D03 Ni3Sn: theory against experiment

Lattice constant a. In the lab it is 5.98 Å (Fe3Al type (D0_3)). Calculations give 5.846 Å with DFT (PBEsol), 5.869 Å with DFT (r2SCAN) and 5.937 Å with DFT (PBE).

Volume. In the lab it is 13.37 Å³/atom (diffraction). Calculations give 13.08 Å³/atom with DFT (PBE), 13.04 Å³/atom with optB88-vdW, 13.35 Å³/atom with revPBE, 13.23 Å³/atom with LAK, 12.6 Å³/atom with DFT (r2SCAN), 12.48 Å³/atom with SCAN, 12.98 Å³/atom with SevenNet-l3i5 (machine-learned potential), 13 Å³/atom with MACE-MPA-0 (machine-learned potential), 12.49 Å³/atom with DFT (PBEsol), 12.63 Å³/atom with PET-MAD-S 1.6 (machine-learned potential), 12.85 Å³/atom with r2SCAN-L, 12.06 Å³/atom with DFT (LDA), 13.11 Å³/atom with PW91 and 12.98 Å³/atom with PET-OMat-S (machine-learned potential).